Simulation summary

formula	space group	case	method	calculated band-gap energy [eV]	measured
PtSbSe	Pmn2₁	-	HSE06 hybrid DFT	0.0	-
RbCdYBr5Cl	P1	-1% uniaxial strain along [001]	DFT (PBEsol)	3.3	-
LaLuO3	Pnma	-2% uniaxial strain along [100]	HSEsol	6.2	LaLuO3 (Pnma): optical gap = 5.6 eV (at an unstated temperature, on a single crystal)
pyrite-type magnesium dioxide	-	biaxial ε∥ = -3%, (001) plane	HSE06 hybrid DFT	6.2	MgO2 (Pa-3): optical gap = 4.41 eV (nanostructure, UV-Vis absorption)
ordered SrS₀.₅Te₀.₅	P4/mmm	lattice parameters set to Ba₂STe values	HSE06 hybrid DFT	3.1	-
Ti₃MgN	Pm3̄m	-	DFT-LDA	0.0	-
WMnBaO₆	P312	+1% axial strain in the [112̄0] direction	HSEsol	3.6	-
CuAuY₂	Amm2	-	DFT-LDA	0.0	-
Sr2GaNbO6	I4/m	-	DD-RSH-CAM+SOC	6.3	band gap = 3.8 eV (powder, diffuse reflectance)
InSbNAs	R3m	lattice parameters set to InGaNAs values	HSE06 hybrid DFT	0.0	-
B2Al3N3P2	R3m	-	HSE06 hybrid DFT	0.0	-
ZnBeTe₂	P4̄m2	-	HSE06 hybrid DFT	2.6	-
BiMg₂PO₆	Cmcm	-	HSE06 hybrid DFT	5.1	-
Al5P2Sb2As	P1	-	evGW@r2SCAN	2.1	-
Ta₂MgC	R3̄m	-	HSEsol	0.0	-
GaIn₃BNP₄	Cm	-	HISS	1.0	-
PdKCsCl₄	Pmmm	biaxial ε∥ = -1.5%, (001) plane	B3PW91	3.5	-
Sn2PtS3Se3	Cm	-	r2SCAN+rVV10	1.1	-
ordered Nb₂.₅Ta₀.₅Ir	P4̄m2	-	r2SCAN meta-GGA	0.0	-
Al₂S₃ (aluminium sulphide)	C2/m	biaxial ε∥ = -3%, (001) plane	HSE06+D3(BJ)	3.2	unstrained Al2S3 (wurtzite): band gap = 4.1 eV (298 K)
BiLi₃S₄	I4̄2m	-	HSE06 hybrid DFT	2.1	-
B3PAsSb	P3m1	at 2 GPa	evGW@r2SCAN	1.1	-
Pt₃Si₂	Cmcm	-	DFT-LDA	0.0	-
ordered Ga₀.₂₅In₀.₇₅N	Pmn2₁	-	HSE03	1.0	-
BeLiSb	P6₃mc	-	r2SCANh	1.5	-
HgCa₂O₃	R3̄m	-	r2SCAN+D3(BJ)-ATM	2.7	-
chalcopyrite zinc germanium dinitride	-	-	evGW0@r2SCAN	3.2	ZnGeN2 (Pna21): band gap = 3.4 eV (photoluminescence)
SnMgAu₂Sr	I4̄m2	-	vdW-DF2	0.0	-
Al₄Ni	I4/mmm	-	MS1	0.0	-
PdTa₃	Cmmm	-	HSEsol	0.0	-
wurtzite ZnTe	P63mc	+1.2% biaxial strain in the (10-10) plane	DFT (PBEsol)	1.1	ZnTe (P63mc): band gap = 2.3 eV (nanostructure, micro-photoluminescence of single nanowires at room temperature)
PdB2O4	C2/c	on the lattice of ZnB2O4	r2SCAN meta-GGA	0.0	-